DFT results

At the GW (G₀W₀@r2SCAN) level, a neutral vacancy on the S sublattice (4-fold site) in Sn$_2$CaS$_5$ in Pmmn, #59 (calculated in a cell of 32 atoms) shows a computed maximum gap around the Fermi energy of 2.348 eV and a computed gap between the highest occupied and lowest unoccupied levels of 2.348 eV.

At the DD-RSH-CAM level, hexagonal GaYO$_3$ in P6$_3$cm, #185 shows a computed maximum gap around the Fermi energy of 6.212 eV and a computed gap between the highest occupied and lowest unoccupied levels of 6.212 eV.

According to DD-RSH-CAM, Ge on the Te site in B8 MgTe (Ge doping level: 2.78%) (remark: doubtful: the cells may be in different spin or electronic states, so their differences needn't come from the stated change) has a computed maximum gap around the Fermi energy of 0.560 eV and a computed gap between the highest occupied and lowest unoccupied levels of 0.560 eV. In experiments on undoped MgTe (F-43m), the band gap is 3.6 eV.

At the HSE06 level, In on the Ca site in Ag$_2$CaSe$_2$ in P$\bar{3}$m1, #164 (1 in every 6 substituted) shows a computed maximum gap around the Fermi energy of 0.924 eV and a computed gap between the highest occupied and lowest unoccupied levels of 0.000 eV.

At the HSE06 level, a neutral vacancy on the Te sublattice (site 2 of 3) in ordered W$_{0.5}$Mo$_{0.5}$S$_{1.25}$Te$_{0.75}$ in Pm, #6 (calculated in a cell of 24 atoms) shows a computed maximum gap around the Fermi energy of 0.329 eV and a computed gap between the highest occupied and lowest unoccupied levels of 0.329 eV.

At the HSE06 level, SnPb$_2$Mg$_2$S$_5$ in R3m, #160 shows a computed maximum gap around the Fermi energy of 0.760 eV and a computed gap between the highest occupied and lowest unoccupied levels of 0.760 eV.

According to HSE06, P on the Si site (site 1 of 5) in ordered Sn$_{0.1}$Si$_{0.9}$ in Cm, #8 (1 in every 27 substituted) has a computed maximum gap around the Fermi energy of 0.521 eV and a computed gap between the highest occupied and lowest unoccupied levels of 0.000 eV.

According to HSEsol, a neutral vacancy on the H sublattice in K$_2$SiH$_6$ in P$\bar{3}$m1, #164 (calculated in a cell of 54 atoms) has a computed maximum gap around the Fermi energy of 1.892 eV, a computed gap between the highest occupied and lowest unoccupied levels of 0.467 eV, a net magnetic moment of the simulation cell (spin only) of 1 μ_B and a max. atomic spin moment m$_s$ of 0.049 μ_B.

At the rev-vdW-DF2 level, a neutral Sn vacancy (site 1 of 2) in MgSn3Zn2O6 in Pmm2 (24-atom cell) shows a computed maximum gap around the Fermi energy of 1.044 eV and a computed gap between the highest occupied and lowest unoccupied levels of 0.000 eV.

At the HSE06 level, a neutral Te vacancy (site 2 of 5) in Mg4CdTe5 in R3m (30-atom cell) shows a computed maximum gap around the Fermi energy of 1.915 eV and a computed gap between the highest occupied and lowest unoccupied levels of 1.915 eV.

At the HSE06 level, InCuTe$_2$ in I$\bar{4}$2d, #122 shows a computed maximum gap around the Fermi energy of 1.048 eV and a computed gap between the highest occupied and lowest unoccupied levels of 1.048 eV. Experiment gives it a band gap of 1.06 eV.

According to PBE0, PtLaSbO$_6$ in P312, #149 has a computed maximum gap around the Fermi energy of 4.935 eV and a computed gap between the highest occupied and lowest unoccupied levels of 4.935 eV.

According to HSE06, Ge substituting for Mg (6-fold site) in Mg3Nb6O11 in P-3m1 (1 in 6) has a computed maximum gap around the Fermi energy of 1.319 eV and a computed gap between the highest occupied and lowest unoccupied levels of 1.319 eV.

At the GGA-PBEsol level, a neutral Se vacancy (4-fold site) in Cs2Li2ThSe4 in C2/m (27-atom cell) shows a computed maximum gap around the Fermi energy of 1.861 eV and a computed gap between the highest occupied and lowest unoccupied levels of 0.000 eV.

At the HSE06 level, SnCsSb in P6$_3$mc, #186 shows a computed maximum gap around the Fermi energy of 0.533 eV and a computed gap between the highest occupied and lowest unoccupied levels of 0.533 eV.

According to HISS, Pb on the Tl site in VTlCs$_2$Se$_4$ in I$\bar{4}$2m, #121 (1 in every 4 substituted) (remark: doubtful) has a computed maximum gap around the Fermi energy of 1.758 eV.